formula; symmetry; functional; remark; result; lab value
SrMgN; Cmcm; r2SCAN meta-GGA; -; "lowest plasma energy ħω_p over all polarisations 0.81 eV; second-highest principal plasma energy divided by the highest 0.89; flat-surface solar absorptance 60 %; daylight transmittance at a film thickness of 10 nm 80 %; localized surface plasmon resonance quality factor −ε1/ε2 at 633 nm 0.00; optical reflectivity at a wavelength of 633 nm 3 %"; -
Ge2InNaO6 pyroxene; -; r²SCAN+rVV10; -; mean atomic volume 12.4 Å3/atom; volume = 12.54 Å³/atom (293 K, diffraction)
orthorhombic ZnSnN2; Pna21; HSEsol; -; "calculated minimum direct band gap 1.43 eV; mass per unit volume 6.71 g/cm3; formation energy with respect to competing phases -63 meV atom⁻¹"; -
tetragonal spinel CoMn2O4; -; r2SCAN meta-GGA; -; mean atomic volume 10.7 Å3/atom; -
HfMgO3; No. 161; r2SCAN meta-GGA; without LO-TO splitting; highest Γ-point phonon frequency 762 cm-1; -
B2MoTi; No. 38; r2SCAN meta-GGA; -; mean atomic volume 10.3 Å3/atom; -
elpasolite Cs2F6InK; No. 225; Boltzmann equation in r²SCAN; -; mean relative phonon linewidth at 300 K (BTE, r2SCAN) 35.77 %; -
NiO3Y(100) surface; No. 62; r2SCAN meta-GGA; -; γ_surf 1.51 J m-2; -